Calculated properties

compound, symmetry, case, experiment, functional, remark, result
Ga2AlN3 (gallium aluminum nitride), "Imm2, #44", -1% (001) biaxial strain, "Ga2AlN3 (alloy, P63mc): band gap 4.09 eV (film, photoluminescence peak)", M06, -, computed band gap 4.5 eV
MgTi5, P-6m2, at 15 GPa, -, optB88-vdW, -, volume 16 Å³/atom
NaLiS (sodium lithium sulfide), "F-43m, #216", -, -, PBEsol+D3(BJ), -, bulk modulus 38 GPa
RhSn2, Fm-3m, -, -, r²SCAN, -, density of states within about 0.2 eV of the Fermi level 0.362 states/eV per atom; mean Fermi velocity 8.924 10⁵ m/s
TlGe2Sb, I-42d, -, -, PBEsol, -, lowest optical phonon at the zone centre (negative if imaginary) 24.58 cm⁻¹
Ti8Pd intermetallic, "I4/mmm, #139", -, -, EAM (force field), doubtful: it relaxed to a cell whose proportions differ from the given one's by over 8%, shear modulus (Hill average) 30.11 GPa; Young's modulus (Hill average) 83.45 GPa; elastic constant C11 129.1 GPa; elastic constant C12 118.2 GPa; elastic constant C13 118.7 GPa; elastic constant C33 127.6 GPa
ZrV2O4, Imma, on the lattice of TiV2O4, -, PBEsol, -, magnetic moment 0.0 μB/atom
LaCu2InO4, P-3m1, +3% biaxial strain in the (0001) plane, -, HSE06, -, strain normal to the (0001) plane -2.059 %
lanthanum(III) telluride, "R-3c, #167", -, -, MVS, -, hole mass (harmonic mean over directions) 0.730 m_e
ScInF6 (scandium indium fluoride), "Fm-3m, #225", -, -, r²SCAN, -, lowest optical phonon at the zone centre (negative if imaginary) -32.72 cm⁻¹
monoclinic BaCO3, P21/m, at 8 GPa, BaCO3 (Pnma) at ambient pressure: highest zone-centre phonon 1520 cm⁻¹ (unpolarised Raman), PBEsol, without LO-TO splitting, highest zone-center phonon 1466 cm-1
ordered TlAl0.5Ga0.5S2, "I-42m, #121", -, -, PBEsol, -, formation energy -0.7 eV/atom
zinc blende ZnS, "F-43m, #216", "[110], [001] shear strain component = +6.75%", "unstrained ZnS (zincblende, F-43m): electronic permittivity 5.14, refractive index 2.37 (average index)", r²SCAN, -, lowest optical phonon at the zone centre (negative if imaginary) 264.6 cm⁻¹; mean electronic relative permittivity 5.464; long-wavelength refractive index (mean over directions) 2.338
Ti2LiAl3, Cmmm, -, -, TPSS, doubtful: it includes the strain energy of another functional's geometry, formation energy -0.3 eV/atom
LaGa2 intermetallic, "I41/amd, #141", -, -, BEEF-vdW, -, density of states within about 0.2 eV of the Fermi level 0.750 states/eV per atom
D022 TiAl3, I4/mmm, -, -, PBEsol+DMFT, -, largest lasting moment of a d shell in the paramagnet 0.153 μB; largest instantaneous moment of a d shell 1.669 μB; mass enhancement of the quasiparticles 1.136